DFT results

* BiTlTe2 (#166): vdW-DF-cx average volume per atom 34.2 A^3/atom
* antifluorite Na2Te: r2SCAN0 average volume per atom 32.0 A^3/atom; vs measured: volume = 32.42 Å³/atom (diffraction)
* Ca3Ga3TaSi2O14 (P321): rVV10 average volume per atom 12.7 A^3/atom; vs measured: volume = 12.34 Å³/atom (293 K, diffraction)
* CuSe3Br (#53): rVV10 average volume per atom 26.1 A^3/atom; vs measured: volume = 24.80 Å³/atom (diffraction)
* Co2B (#140): r2SCAN average volume per atom 8.6 A^3/atom; vs measured: volume = 8.85 Å³/atom (diffraction)
* chalcopyrite CuAlS2 (I-42d): vdW-DF-cx average volume per atom 18.3 A^3/atom; vs measured: volume = 18.38 Å³/atom (diffraction)
* K3B6O10Br (#160): BLYP average volume per atom 14.0 A^3/atom; vs measured: volume = 13.08 Å³/atom (293 K, diffraction)
* InNaO2 (#166): r2SCAN average volume per atom 12.3 A^3/atom
* A15 AlMo3: HSE06 average volume per atom 14.8 A^3/atom
* C15 Fe2Y: r2SCAN average volume per atom 16.6 A^3/atom
* KOs2O6 (Fd-3m): PBE+D3 average volume per atom 14.5 A^3/atom; vs measured: volume = 14.25 Å³/atom (diffraction)
* NbAu2 (P6/mmm): MS2 average volume per atom 16.8 A^3/atom; vs measured: volume = 16.89 Å³/atom (diffraction)
* AgZr2 (#139): MS2 average volume per atom 21.0 A^3/atom; vs measured: volume = 21.08 Å³/atom (diffraction)
* Heusler AlVMn2: OFR2 average volume per atom 12.1 A^3/atom
* CdCs2Ge3Se8 (#19): r2SCANh average volume per atom 33.0 A^3/atom; vs measured: volume = 31.10 Å³/atom (293 K, diffraction)
* B32 InLi: r2SCAN+D3 average volume per atom 19.3 A^3/atom; vs measured: volume = 19.53 Å³/atom (diffraction)
* LiI (Fm-3m): BEEF-vdW average volume per atom 27.6 A^3/atom; vs measured: volume = 27.00 Å³/atom (diffraction)
* double perovskite BiNaCs2Cl6: r2SCAN0 average volume per atom 32.0 A^3/atom; vs measured: volume = 31.87 Å³/atom (298 K, diffraction)
* spinel Sn3N4 (#227): r2SCAN average volume per atom 13.2 A^3/atom
* skutterudite RhAs3: r2SCANh average volume per atom 19.0 A^3/atom; vs measured: volume = 18.86 Å³/atom (diffraction)
* Heusler Co2FeGe (Fm-3m): PBE average volume per atom 11.8 A^3/atom
* PbFeO4B (#62): vdW-DF3-opt2 average volume per atom 12.2 A^3/atom; vs measured: volume = 12.39 Å³/atom (293 K, diffraction)
* Ir: r2SCAN, at 300 K with vibrations average volume per atom 14.3 A^3/atom; vs measured: volume = 14.15 Å³/atom (diffraction)
* InP: PET-OMATPES (a learned potential that was trained on r2SCAN), at its own relaxed structure and not DFT's average volume per atom 25.8 A^3/atom; vs measured: volume = 25.03 Å³/atom (diffraction)